First-principles data

Calculations on a (100)-oriented surface of AgSe (Cmcm) with r²SCAN yield a work function Φ of 5.51 eV.
With r2SCAN+U (on a learned potential's structures, which DFT didn't relax again where its forces were small, with any size correction from that potential's own relaxations), we obtain for CuMg15O16 (I4/mmm) (ion: O, by: vacancy, directions: 1) a migration energy for vacancy-mediated O diffusion along the most favorable pathway of 2.32 eV.
Calculations on Ba2LaTh2Sb3S2 (I4/mmm) with r2SCAN+rVV10 yield a bulk modulus of 64 GPa.
When YSi2 (P6/mmm) is measured, the volume is 17.71 Å³/atom (diffraction). Calculations on YSi2 (P6/mmm) with r2SCAN+rVV10 yield a V/N of 18.9 Å3/atom.
Calculations on BAs3O6 (P1) with r2SCAN+rVV10 yield a self-trapping energy EST for electrons of 1.17 eV, an electron polaron level depth (E_CBM − ε_pol) of 3.85 eV and an electron self-trapping energy at a metal or metalloid site of 1.17 eV.
Calculations on CuMg4O5 (Pnnm) with r²SCAN yield a ΔEf of -2.50 eV per atom.
Calculations on Cr2GeO6 (Cmmm) with r²SCAN yield a density ρ of 5.36 g/cm³, a formation energy with respect to competing phases of 11 meV atom⁻¹, an E_coh of 5.15 eV per atom and a D(EF) of 0.13 per eV per atom.
With r²SCAN, we obtain for a (100)-oriented surface of Zr4CN (I4_1md) a work function Φ of 3.30 eV.
Calculations on Cs4AsCl3 (P2_1) with r2SCAN+rVV10 yield a density ρ of 3.66 g/cm³, a formation energy with respect to competing phases of 53 meV atom⁻¹ and an E_coh of 3.12 eV per atom.
Calculations on a (102)-oriented surface of CrMn7Si2B3 (Pmmn) with r²SCAN (remark: on (102), next to B, Mn and Si) yield a r2SCAN dissociative adsorption energy of N2 (adjacent fragments) of -2.22 eV.
With PBEsol, we obtain for NaAuIn2S4 (I-42m) a magnetization M of 0.00 μB per atom.
With r2SCAN+rVV10, we obtain for TiGe2F8 (Pc) a ΔEf of -2.88 eV per atom.